## W7Mo (C2/m), +1.6% uniaxial strain along [010]
EAM (force field) results
volume: 16.0 Å³ per atom

## scandium tantalate (No. 115)
PET-MAD-S 1.6 (machine-learned potential) results
volume: 10.5 Å³ per atom

## HfZr3S8 (P-42m)
SevenNet-l3i5+D3(BJ) (machine-learned potential) results
volume: 20.5 Å³ per atom

## CsPbI3 (Pnma)
PW91 results
volume: 47.3 Å³ per atom
expt.: volume 44.39 Å³/atom (293 K, diffraction)

## nickel diphosphide (No. 58)
revPBE results
volume: 14.3 Å³ per atom
expt.: NiP2 (C2/c): volume 14.59 Å³/atom (diffraction)

## MoTi3ZrN5 (No. 160), -0.8% equibiaxial strain in (0001)
DFT-PBEsol results
volume: 9.8 Å³ per atom

## C54 titanium digermanide, ε_[010] = -0.75%, uniaxial
DFT-PBEsol results
volume: 15.4 Å³ per atom
expt.: unstrained TiGe2 (Fddd): volume 15.97 Å³/atom (diffraction)

## B3N2P (P3m1)
DFT-PBEsol results
volume: 7.6 Å³ per atom

## lead bromide (No. 136)
SevenNet-0 (machine-learned potential) results
volume: 40.1 Å³ per atom
expt.: PbBr2 (Pnma): volume 30.32 Å³/atom (diffraction)

## dicalcium nitride (No. 166), external pressure of 3 GPa
MS2 results
volume: 22.4 Å³ per atom
expt.: Ca2N (R-3m) at ambient pressure: volume 24.02 Å³/atom (298 K, diffraction)

## cotunnite HfO2 (Pnma), -2% biaxial strain in the (010) plane
DFT (LDA) results
volume: 9.3 Å³ per atom
expt.: unstrained HfO2 (P21/c): volume 11.53 Å³/atom (diffraction)

## Ba2LaFe3O9 (P-3m1), +2% uniaxial strain along [11-20]
PET-OMat-S (machine-learned potential) results
volume: 12.8 Å³ per atom

## AlNaOSe (No. 25)
PBE+D3(BJ) results
volume: 19.1 Å³ per atom

## TaWC2 (No. 123)
DFT (LDA) results
volume: 10.5 Å³ per atom

## Ni4SmNaSi2 (No. 187)
PET-OMat-S (machine-learned potential) results
volume: 16.9 Å³ per atom

## NaLaTiTaO6 (F-43m)
DFT-PBEsol results
volume: 12.1 Å³ per atom